Computed values

crystal; symmetry; system; measured; method; remark; result
BaFe2S3; Cmcm; +0.75% uniaxial deformation along [100]; -; PET-MAD-S 1.6 (machine-learned potential); -; "ΔE vs. the undeformed cell 0.228 meV/atom; stress along the uniaxial loading direction (positive for tension) 0.492 GPa"
PbSe (lead monoselenide); -; atomically thin sheet; -; PBE; without LO-TO splitting; highest optical phonon frequency at Γ 168 cm-1
Sb2Hf2O7; Fd-3m; -; -; HSE06@PBE; -; calculated energy band gap 3.29 eV
SnSiO4; R-3m; -; -; MACE-MPA-0 (machine-learned potential); -; ΔE_f -2.01 eV/atom
AgCu2Sn; R3m; -; -; LAK; -; DOS near E_F (about ±0.2 eV) 0.209 states/eV per atom
ordered Sc0.75Ga0.25N; Pmmm; -; -; HSE06; -; calculated energy band gap 1.56 eV
NiPdSi2; P21; -; -; PBEsol; -; DOS at the Fermi level 0.252 states/eV per atom
6H-SiC; P63mc; started as P63mc (form 2); band gap = 3.02 eV (6-layer polytype, optical); PBEsol; -; calculated energy band gap 1.91 eV
Sc2InGaN4; Pmm2; -; -; PW91; -; ΔE_f -0.86 eV/atom
GeSi3C3Sn; Pm; -; -; PET-OMat-S (machine-learned potential); -; ΔE_f 0.26 eV/atom
Pb2ZrTiO6 (lead zirconate titanate 50/50); Pmm2; -; -; revPBE; -; calculated direct band gap 2.395 eV
Mg2CoTa2O8; C2/c; -; -; r2SCAN; -; maximum spin magnetic moment on a single atom 2.710 Bohr magnetons
AlB2-type scandium diboride; -; at a pressure of 12 GPa; ScB2 (P6/mmm) at ambient pressure: volume = 10.08 Å³/atom (diffraction); PBE; -; volume per atom 9.5 Å³/atom
ordered Ge0.25Si0.75; Cm; -; -; HSE06; -; calculated energy band gap 1.01 eV
HgMgSeTe; R3m; -; -; PBEsol; -; "DOS near E_F (about ±0.2 eV) 0.315 states/eV per atom; Fermi-surface average of v_F 4.455 10⁵ m/s"
InZnSiN3; Cc; -; -; MACE-MPA-0 (machine-learned potential); -; volume per atom 12.2 Å³/atom
Re2N3F3; C2; +0.75% uniaxial deformation along [001]; -; PET-MAD-S 1.6 (machine-learned potential); -; volume per atom 12.7 Å³/atom
Pt4S3Se3Te2; Pm; +4.5% uniaxial strain along [100], other dimensions held; -; PBE+D3(BJ); doubtful; DOS near E_F (about ±0.4 eV) 0.247 states/eV per atom
Li6FeCl8; Fm-3m; -; -; PBE; -; volume per atom 18.3 Å³/atom
SiSn; P63mc; -; -; LDA; -; "shear modulus (VRH average) 43.44 GPa; E_Hill 106.9 GPa; single-crystal elastic constant C11 131.1 GPa; single-crystal elastic constant C12 39.16 GPa; single-crystal elastic constant C13 26.33 GPa; single-crystal elastic constant C33 150.2 GPa"
In4Te2SeS; P3m1; -; -; PBE+D3(BJ); doubtful: the gap is so narrow that the bands may be crossed or inverted; calculated energy band gap 0.12 eV
Ni2In-type dicobalt germanide; -; at a pressure of 4 GPa; -; PET-MAD-S 1.6 (machine-learned potential); -; volume per atom 10.9 Å³/atom
PtNiAl4; I422; -; -; MACE-MPA-0 (machine-learned potential); without LO-TO splitting; highest optical phonon frequency at Γ 315 cm-1
γ-trisilicon tetranitride; -; -; -; PBE; -; E − E(P31c) 139.7 meV/atom